Within PBE, CsCl-type CuSc is found to have a mean atomic volume of 17.3 Å³ per atom. As measured, CuSc (Pm-3m) has a volume of 17.26 Å³/atom (diffraction).

Within PET-OMAD-S (machine-learned potential), normal spinel MgAl2O4 (at p = 1.5 GPa) is found to have a mean atomic volume of 9.5 Å³ per atom. Experimentally, MgAl2O4 (Fd-3m) at ambient pressure has a volume of 9.45 Å³/atom (diffraction).

Within PBEsol, diamond-cubic Ge is found to have a mean atomic volume of 22.8 Å³ per atom. Experiment gives Ge (Fd-3m) a volume of 22.63 Å³/atom (298 K, diffraction).

AlB2-type TaB2 (P6/mmm) was studied in rSCAN, where its mean atomic volume equals 9.1 Å³ per atom. In the lab, it shows a volume of 8.93 Å³/atom (diffraction).

Within LAK, half-Heusler MgPdSb (F-43m) is found to have a mean atomic volume of 21.7 Å³ per atom.

B1 LiCl was studied in MACE-MPA-0 (machine-learned potential), where its mean atomic volume equals 17.4 Å³ per atom. When it is measured, the volume is 17.00 Å³/atom (diffraction).

3C-SiC (F-43m) was studied in EDIP (force field), where its mean atomic volume equals 10.4 Å³ per atom. In the lab, it shows a volume of 10.35 Å³/atom (diffraction).

Mg3PbSe4 (Pm-3m) was studied in PBEsol, where its mean atomic volume equals 22.9 Å³ per atom.

Within PBEsol, WRe (Pm-3m) is found to have a mean atomic volume of 15.2 Å³ per atom.

Within PBE, D022 TiAl3 (+0.75% biaxial strain parallel to (001)) is found to have a mean atomic volume of 16.1 Å³ per atom.

Within PBE, cooperite (PtS) (-0.75% axial strain in the [001] direction) is found to have a mean atomic volume of 19.0 Å³ per atom. In experiments on unstrained PtS (P42/mmc), the volume is 18.36 Å³/atom (diffraction).

rhombohedral BaTiO3 (+1.5% biaxial strain parallel to (0001)) was studied in PET-OMAD-S+D3(BJ) (machine-learned potential), where its mean atomic volume equals 12.7 Å³ per atom. In the lab, unstrained BaTiO3 (R3m) shows a volume of 12.85 Å³/atom (diffraction).